Simulation summary

[DFT-PBEsol] CsGeI3 in P4/mbm (remark: doubtful: it includes the strain energy of another functional's geometry): formation energy = -1.02 eV per atom
[DFT-PBEsol] cubic BTO, +1.6% equibiaxial strain in (001), other strain components zero: E(ε) − E(0) = 7.600 meV per atom, ⟨σ∥⟩ (tension positive) = 6.230 GPa
[DFT (LDA)] W2SeTe3 in P3m1, +3.6% biaxial strain in the (0001) plane, other dimensions held: E(ε) − E(0) = 32.70 meV per atom, ⟨σ∥⟩ (tension positive) = 6.043 GPa
[SCAN] BiSbSe2Te, 2D slab: CBM depth below vacuum = 4.88 eV
[DFT-r2SCAN] ZrHfS3O in Imma, Imm2-ordered, unlike-pair fraction 36% (remark: doubtful: it includes the strain energy of another functional's geometry): configurational energy (Amm2 ordering taken as zero) = 28.26 meV per atom
[DFT-PBEsol] Zn2SSe in P3m1, -2.4% biaxial strain in the (0001) plane: strain along the (0001) plane normal = 1.576 %
[PBE+rVV10L] La3Pb in Pm-3m: N(E) within ~0.2 eV of EF = 1.425 states/eV per atom
[HSE06@PBE] Zn7GeO8 in Cm: theoretical band-gap energy = 1.27 eV
[SevenNet-0 (machine-learned potential)] tungsten mononitride in P6_3mc: formation energy = -0.22 eV per atom; vs expt.: WN (phase not stated): formation enthalpy = -24 kJ/mol, or -0.124 eV/atom
[HSE03] magnesium silicon arsenide in Pna2_1: theoretical band-gap energy = 1.89 eV; vs expt.: MgSiAs2 (I-42d): band gap = 1.83 eV
[DFT-PBE] CuAg2Mo2 in I4mm, [100]–[001] shear strain: +6.75%: N(E) within ~0.2 eV of EF = 0.765 states/eV per atom, E(ε) − E(0) = 17.98 meV per atom, stress in shear = 5.445 GPa
[DFT-PBE] beta-manganese pyrovanadate, under uniaxial strain of -2.4% in the [010] direction: net magnetic moment μ = 0.91 Bohr magnetons per atom
[DFT (LDA)] Mg2GeSiN4 in Pc (remark: without LO-TO splitting): maximum zone-center phonon frequency (no LO-TO splitting) = 887 cm⁻¹
[MACE-MPA-0 (machine-learned potential)] ZrPb2SiO6 in P4mm: formation energy = -2.25 eV per atom
[DFT (LDA)] Ge4SSe3 in Pm, ε_biax = +2.4% in the (001) plane: theoretical band-gap energy = 0.86 eV; vs expt.: GeS0.25Se0.75 (alloy, Pnma): band gap = 1.27 eV (nanostructure, diffuse reflectance)
[PET-OMAD-S (machine-learned potential)] PbCu2SrSe4 in Ama2: formation energy = -0.63 eV per atom